DFT results

10H-SiC (P3m1) by revPBE => CBM effective mass 0.49 m₀ [measured: SiC (phase not stated): electron mass = 0.6 m_e (mean value)]
Au-In-Sn compound Au2In3Sn (R3m), +0.5% strain applied along the [1-100] axis by PET-OMAD-S (machine-learned potential) => strain-induced change in total energy 0.053 meV atom⁻¹, σ (uniaxial, tension positive) 0.158 GPa
8H-ZnS (P63mc), P63mc configuration 1 prior to optimization by HSE06@PBE => calculated band gap 3.18 eV [measured: band gap = 3.83 eV (8H)]
Mn-Bi compound MnBi (P63/mmc), biaxially strained by +2.4% in the (0001) plane by rVV10 => calculated band gap 0.00 eV [measured: unstrained MnBi (low-temperature phase, NiAs type, P63/mmc): band gap = 0 eV (metallic, no gap)]
SrCoPO2 (P4/mmm) by LDA => net magnetic moment μ 0.20 μB per atom
Hg6Sn2Se7Te (Pm) by PET-OMAD-S (machine-learned potential) => E_form -0.21 eV atom⁻¹
rutile SnO2 (P42/mnm) by LDA => calculated Eg (direct) 1.147 eV [measured: band gap = 3.8 eV (rutile, powder, UV-vis-NIR diffuse reflectance)]
Pb5C3Ge2 (P3m1) by rev-vdW-DF2 => a-axis lattice constant 3.723 angstrom, c-axis length 19.52 angstrom, ρ_calc 8.629 g cm⁻³, mean nearest-neighbor separation 2.486 angstrom, min. Pb–1NN distance 2.292 angstrom, maximum distance from Pb to its first-shell neighbors 3.015 angstrom
VTaCSi (R3m), -1% strain applied along the [0001] axis by GGA-PBE => cell volume per atom 12.9 Å3/atom
VTaO4 (vanadium tantalum oxide) (P21) by GGA-PBE => calculated band gap 0.37 eV
ordered Sr0.5Ba0.5H2 (P4/mmm) by MACE-MPA-0 (machine-learned potential) => E_form -0.55 eV atom⁻¹
BiI3 (bismuth iodide) (C2/m) by PBE+D3(BJ) => ρ_calc 5.749 g cm⁻³, mean nearest-neighbor separation 3.090 angstrom, a-axis lattice constant 7.516 angstrom, cell parameter along the b axis 13.02 angstrom, c-axis length 7.390 angstrom, conventional unit cell angle β 109.5 ° [measured: BiI3 (R-3): density = 5.778 g/cm³ (293 K)]